Simulation summary

## Cd3Be3SeTe5 in P3m1, no. 156
r2SCAN results
calculated energy band gap: 1.26 eV

## Sc3In2P5 in C2/m, no. 12
HSE06 results
calculated energy band gap: 0.00 eV

## AlInMgO4 in R3m, no. 160, +2% uniaxial strain along [0001]
LDA results
calculated energy band gap: 2.49 eV

## Pb5Se3Te2 in Immm, no. 71, at 1 GPa
TASK results
calculated energy band gap: 1.25 eV

## GaGeBi in R-3m
LDA results
calculated energy band gap: 0.00 eV

## GaCuAu4As in P4/mmm, no. 123
r²SCAN+SOC results
calculated energy band gap: 0.00 eV

## AlGaSb2 in R3m, 2 + 2 superlattice
HSE06 results
calculated energy band gap: 1.17 eV

## Cd2SeTe in R-3m, no. 166
HSE06 results
calculated energy band gap: 0.00 eV

## Mg3CdO4 in C2/m, on the lattice of Mg3ZnO4
HLE17 results
calculated energy band gap: 3.86 eV

## CuBS2 in P21, no. 4
PBEsol results
calculated energy band gap: 0.84 eV
experiment: CuBS2 (I-42d): band gap 3.61 eV (powder, UV-Vis diffuse reflectance)

## NbNi8 in I4/mmm
PBEsol+SOC results
calculated energy band gap: 0.00 eV

## InGaAl2N4 in I-4, -1.5% biaxial strain in the (001) plane
DD-r²SCANH results
calculated energy band gap: 3.87 eV

## InGa2AlSb4 in P3m1
GW (G₀W₀@HSE06) results
calculated energy band gap: 0.78 eV

## Ta2SrCa3O9 in P63/m, no. 176
DD-PBE0+SOC results
calculated energy band gap: 7.41 eV

## GaIn2Y6P3 in C2/m, no. 12, +1% biaxial strain in the (010) plane, other dimensions held
HSE06 results
calculated energy band gap: 0.00 eV

## CdNaCsSe2 in I-4m2, no. 119, on the lattice of CsNaCdS2
HSE06 results
calculated energy band gap: 2.38 eV

## MgC2 in P42/mnm, +1% biaxial strain in the (001) plane, other dimensions held
TASK results
calculated energy band gap: 3.23 eV

## TiSi4TaC6 in P3m1, no. 156, -1.2% biaxial strain in the (10-10) plane
N12 results
calculated energy band gap: 0.00 eV

## RuW in Pmma, no. 51, on the lattice of WPt
PBEsol results
calculated energy band gap: 0.00 eV
experiment: unstrained RuW (phase not stated): band gap 0 eV (a metal, no gap)

## YSc2InN4 in Pmm2, +2% biaxial strain in the (010) plane, other dimensions held
HSE06 results
calculated energy band gap: 1.77 eV

## Mg2HfO4 in C2/m
HSE06 results
calculated energy band gap: 5.52 eV

## CaFeCoP2 in I-4m2
HSE06 results
calculated energy band gap: 0.00 eV

## Mg3NAs in Pm-3m, on the lattice of Mg3NSb
DD-r²SCANH results
calculated energy band gap: 1.86 eV

## VKF2Cl2 in P4/mmm, no. 123
HSE03 results
remark: doubtful
calculated energy band gap: 2.05 eV